Simulation summary

| Compound | Symmetry | Case | Method | Computed VBM–CBM gap [eV] | observed |
|---|---|---|---|---|---|
| rock-salt MgS | - | - | GW (G0W0 from PBEsol) | 4.26 | - |
| W2SeTe3 | P3m1, No. 156 | -1.2% uniaxial deformation along [11-20] | GW (G0W0 from PBE) | 1.05 | - |
| NaCuSe | P4/nmm, No. 129 | - | HSE06 hybrid DFT | 1.26 | - |
| Tl2RbBiI6 | Fm-3m | on the lattice of Cs2RbBiI6 | PBE0 | 4.06 | - |
| AsF5 | I4/m, No. 87 | +1.6% (001) biaxial strain, out-of-plane dimension fixed | r2SCAN+D4 | 5.14 | - |
| hcp Hf | - | - | DFT-LDA | 0.00 | band gap 0 eV (a metal, no gap) |
| Ni3Cu3Sn2 | Pmm2, No. 25 | +3% equibiaxial strain in (100) | vdW-DF | 0.00 | - |
| Sc2InGaO6 | P-3m1 | - | DFT (PBE) | 1.99 | - |